Calculated properties

According to r2SCAN+rVV10, C20H18 (space group C2, no. 5) (+2.4% biaxial strain in the (001) plane) has a computed VBM–CBM gap of 3.1 eV.

According to evGW0@r2SCAN, Hf2Te3SeCl4 (space group Cm, no. 8) (on the lattice of Hf2Te3SCl4) has a computed VBM–CBM gap of 1.3 eV.

At the DD-PBE0 level, K2NiH4 (space group I4/mmm, no. 139) (+1.5% shear strain between [001] and [100]) shows a computed VBM–CBM gap of 4.7 eV.

At the GGA-PBEsol level, WPt3 (space group P4/mmm, no. 123) shows a computed VBM–CBM gap of 0.0 eV.

According to r²SCAN, CrPt (space group P4/mmm, no. 123) (-3% uniaxial strain along [001]) has a computed VBM–CBM gap of 0.0 eV.

At the PBEsol+DMFT level, HfCr2C2 (space group R-3m, no. 166) (on the lattice of HfW2C2) shows a computed VBM–CBM gap of 0.0 eV.

As measured, SnSSe (alloy, P-3m1) has a band gap of 1.59 eV (nanostructure, diffuse reflectance). According to r2SCANh, SnSSe (space group Ima2, no. 46) (Ima2 order with 57% unlike pairs) has a computed VBM–CBM gap of 2.6 eV.

According to HSE, Li2CrBr4 (space group C2/m) has a computed VBM–CBM gap of 2.9 eV.

As measured, unstrained CdSe (phase not stated) has a band gap of 1.8 eV (bulk value). At the HSE06+D3 level, CdSe (space group R-3m) (on the lattice of CdTe) shows a computed VBM–CBM gap of 1.4 eV.

At the HSE level, Na2GaH5 (space group P4/mmm, no. 123) shows a computed VBM–CBM gap of 1.3 eV.

At the HSE level, MgC2 (space group P42/mnm, no. 136) (+3% biaxial strain in the (100) plane) shows a computed VBM–CBM gap of 4.0 eV.

At the HSE level, Ti5Ta4Co (space group P4/mmm, no. 123) shows a computed VBM–CBM gap of 0.0 eV.

According to TASK, Ag2CdZn3Ga2S8 (space group P1, no. 1) (at 4 GPa) has a computed VBM–CBM gap of 3.1 eV.

According to HSE, WTi8 (space group I4/mmm, no. 139) has a computed VBM–CBM gap of 0.0 eV.

At the HSE level, Ni2PdCuIn8 (space group P422, no. 89) shows a computed VBM–CBM gap of 0.0 eV.

At the r²SCAN level, Cd6MgZnS6Se2 (space group Fmm2, no. 42) (+2.4% biaxial strain in the (010) plane) shows a computed VBM–CBM gap of 1.4 eV.

At the LDA level, C7H7ClO4 (space group P-1, no. 2) shows a computed VBM–CBM gap of 2.6 eV.

According to r²SCAN, BaCaCo2O8 (space group C2) (on the lattice of BaCaIr2O8) has a computed VBM–CBM gap of 0.6 eV.

According to HSE, SrMgZnF6 (space group P312, no. 149) (+1% biaxial strain in the (0001) plane, other dimensions held) has a computed VBM–CBM gap of 7.7 eV.

According to DD-RSH-CAM, C3H6Cl6Si3 (space group P-1, no. 2) has a computed VBM–CBM gap of 8.8 eV.

Experimentally, unstrained BaCu2S2 (phase not stated) has a band gap of 2.3 eV. According to PBE0, BaCu2S2 (space group I4/mmm) (+1.5% uniaxial strain along [110], other dimensions held) has a computed VBM–CBM gap of 1.6 eV.

According to sX-LDA, TiTcPdAl (space group F-43m) has a computed VBM–CBM gap of 0.0 eV.

At the LDA level, Ni3AgSb2Bi (space group Cm, no. 8) (-1.5% uniaxial strain along [001]) shows a computed VBM–CBM gap of 0.0 eV.

According to HSE, CaCu3SiGe3O12 (space group R-3, no. 148) has a computed VBM–CBM gap of 4.2 eV.

At the HSE03+SOC level, Cr6AgSe8 (space group R-3, no. 148) shows a computed VBM–CBM gap of 0.0 eV.

According to HSE, TlPbBr3 (space group Pm-3m, no. 221) has a computed VBM–CBM gap of 2.2 eV.

According to PBEsol+SOC, Pt6GaGe (space group I-42m, no. 121) (+0.8% biaxial strain in the (001) plane) has a computed VBM–CBM gap of 0.0 eV.

At the HSE level, Mg2LaPt (space group Cmcm, no. 63) shows a computed VBM–CBM gap of 0.0 eV.

According to HSE06+D3(BJ), Ga3BN2Sb2 (space group Pm) has a computed VBM–CBM gap of 0.0 eV.

In the lab, PtS2 (P-3m1) shows a band gap of 0.95 eV (layer-type structure). According to GW (G0W0@HSE06), PtS2 (space group P63mc, no. 186) has a computed VBM–CBM gap of 1.9 eV.

According to EV93, Ge2S3 (space group R-3, no. 148) has a computed VBM–CBM gap of 0.4 eV.

According to DD-RSH-CAM, RbMg4As3 (space group P4/mmm, no. 123) (on the lattice of RbMg4Sb3) has a computed VBM–CBM gap of 1.7 eV.